Calculated properties

CsCl-type ruthenium monosilicide was studied in r2SCAN+rVV10, where its mean density of states in a window of roughly ±0.4 eV centred on EF equals 0.133 states/eV per atom.
Fr2Se3 (space group Cmc21) was studied in TASK, where its me* equals 0.67 m0.
A Ga(As)^{0} center (next to 2 Al and 2 Ga) in GaAl5P4As2 (space group Cm) (36-atom cell) was studied in B3LYP (remark: doubtful), where its total magnetization of the cell equals 2 μ_B.
Within r²SCAN, YScCu2O2TeSe (space group Imm2) is found to have a me* of 1.28 m0.
The (100) surface plane of strontium zinc tungstate (Sr2ZnWO6) (space group I4/m) (8.3 Å film) was studied in HSE06, where its ionization potential equals 6.44 eV.
Within HSE06, LaTeCl (space group P4/nmm) is found to have a theoretical band gap of 1.09 eV.
Hg3In2GaTe3I3 (space group P31m) was studied in rVV10, where its me* equals 0.13 m0.
Within LDA, a Se(Cl) center (site 1 of 2) in Na2PbMnCl6 (space group R3) (1 in 24) (remark: doubtful: it includes the strain energy of another functional's geometry) is found to have a substitution energy of 2.51 eV.
Within LDA, a (100)-oriented Zr2PtGa2 surface (space group P4/mbm) (16.2 Å film) is found to have a mean density of states in a window of roughly ±0.2 eV centred on EF of 0.607 states/eV per atom.
a (100)-oriented TaW5 surface (space group C2/m) (4.8 Å film) was studied in BEEF-vdW, where its mean density of states in a window of roughly ±0.2 eV centred on EF equals 1.435 states/eV per atom.
Within HISS, TiTaV2Ge2 (space group P4mm) is found to have a mean density of states in a window of roughly ±0.4 eV centred on EF of 0.275 states/eV per atom.
Within MS-PBEl, a (110)-oriented Sc2PtPd surface (space group Fm-3m) (13.8 Å film) (remark: doubtful: it includes the strain energy of another functional's geometry) is found to have a surface formation energy of 1.28 J/m².
a (100)-oriented Sn2MnTe4 surface (space group C2/m) (20.3 Å film) was studied in r²SCAN (remark: doubtful: it includes the strain energy of another functional's geometry), where its surface formation energy equals 0.27 J/m².
orthorhombic black elemental phosphorus was studied in r2SCAN+D3(BJ), where its unit cell dimension a equals 3.288 Å, its lattice constant b equals 10.60 Å and its lattice parameter c equals 4.440 Å. In the lab, it shows a = 3.314, b = 10.48, c = 4.375 Å (A17 orthorhombic, 300 K, high-pressure powder XRD, on the paper's own axes).
Within r²SCAN, a Mn(Ni) center in LaNi2Ag3 (space group P6/mmm) (1 in 12) is found to have a substitution energy of 0.01 eV.
Within r²SCAN, Ti2Ga (space group Cmcm) is found to have a mean density of states in a window of roughly ±0.4 eV centred on EF of 0.938 states/eV per atom.
A S(Mo)^{0} center in WMoS3Te (space group R3m) (24-atom cell, from the pure elements) was studied in HSE06 (remark: doubtful: it includes the strain energy of another functional's geometry), where its formation enthalpy equals 4.90 eV.
Within HSE06, a Mo(Bi) center in BaLaNiBiO6 (space group Cm) (1 in 4) (remark: doubtful: the moment doesn't fit the electron count, so bands are partly filled on this k-mesh) is found to have a theoretical maximum gap around the Fermi energy of 0.619 eV, a theoretical E_LUMO − E_HOMO of 0.000 eV, a total magnetization of the cell of 7.25 μ_B and a max. atomic spin moment ms of 1.712 μ_B.
The (110) surface of Ti4TaRu3Al2 (space group P4mm) (6.4 Å film) was studied in HSE06 (remark: doubtful: it includes the strain energy of another functional's geometry), where its surface formation energy equals 2.17 J/m².
Within HSE06, MgHfNiCu (space group F-43m) is found to have a theoretical band gap of 0.00 eV.
Co substituting for Pd in PdAl (space group P213) (1 in 16) was studied in PBEsol, where its substitution energy equals 1.26 eV.
Mg4Au3Ga (space group P4/mmm) was studied in r²SCAN, where its unit cell dimension a equals 3.304 Å and its lattice parameter c equals 13.00 Å.
Within PBEsol, FePtPdNi (space group R3m) (remark: without LO-TO splitting) is found to have a maximum zone-center phonon frequency (no LO-TO splitting) of 270 cm⁻¹.
Within PBEsol+D3(BJ), a (11-20)-oriented CaMg5As4 surface (space group P-3m1) (6.4 Å film) (remark: doubtful: it includes the strain energy of another functional's geometry) is found to have a surface formation energy of 1.24 J/m².
The (110) surface of tetragonal GeP (space group I4mm) (12.5 Å film) was studied in PBEsol, where its surface formation energy equals 0.66 J/m².
Within r²SCAN, a neutral Zr vacancy (12-fold site) in Sc3ZrO (space group Cm) (30-atom cell) is found to have a mean radial displacement of the defect's first coordination shell (positive outward) of 0.047 Å and a maximum host-atom displacement Δr_max of 0.110 Å.
As substituting for N in SrNiSiN (space group P4/nmm) (1 in 8) was studied in GAM (remark: doubtful: it includes the strain energy of another functional's geometry), where its substitution energy equals 1.61 eV.
a (11-20)-oriented InAl3As2Sb2 surface (space group P3m1) (8.5 Å film) was studied in optB88-vdW, where its ionization potential equals 5.18 eV.
NbCr6Ge6 (space group P6/mmm) was studied in r²SCAN, where its enthalpy of formation equals 0.05 eV atom⁻¹.
A Vac(Pd)^{0} center (next to 2 Cu, 6 In and 6 Pd) in Pd6CuIn5 (space group C2/m) (24-atom cell, from the pure elements) was studied in PBEsol, where its formation enthalpy equals 0.89 eV.
Y2InGaAl3N7 (space group Cm) was studied in r²SCAN, where its average volume per atom equals 13.2 Å3/atom.
a (100)-oriented BeAg2SnS4 surface (space group I-42m) (13.1 Å film) was studied in HISS, where its theoretical band gap equals 1.84 eV.